| crystal | symmetry | system | functional | remark | result | expt. |
|---|---|---|---|---|---|---|
| NiAs-type nickel(II) sulfide | - | +1.2% (0001) biaxial strain | DFT (LDA) | - | electronic DOS in a window of about ±0.2 eV centered on the Fermi energy 0.630 states/eV per atom; mean Fermi velocity ⟨v$_{F}$⟩ 3.630 10⁵ m/s; strain energy per atom 3.090 meV per atom; average in-plane stress (tensile positive) 3.280 GPa | - |
| SnNiPF | #123 | - | DFT (PBEsol) | - | electronic DOS in a window of about ±0.2 eV centered on the Fermi energy 1.090 states/eV per atom; mean Fermi velocity ⟨v$_{F}$⟩ 2.298 10⁵ m/s; spin polarization P close to the Fermi level -79.37 %; maximum site-projected spin moment 0.691 Bohr magnetons | - |
| SrAl$_{2}$NbO$_{6}$ | #155 | - | DFT (r2SCAN) | - | electronic DOS in a window of about ±0.2 eV centered on the Fermi energy 0.457 states/eV per atom | - |
| cubic chromium nitride | - | - | DFT (PBE) | not the ground state | electronic DOS in a window of about ±0.2 eV centered on the Fermi energy 1.188 states/eV per atom; mean Fermi velocity ⟨v$_{F}$⟩ 2.239 10⁵ m/s; spin polarization P close to the Fermi level 70.11 %; maximum site-projected spin moment 2.158 Bohr magnetons | ordered moment = 2.4 μB (for Cr, in the orthorhombic phase below the Néel point, by neutron diffraction) |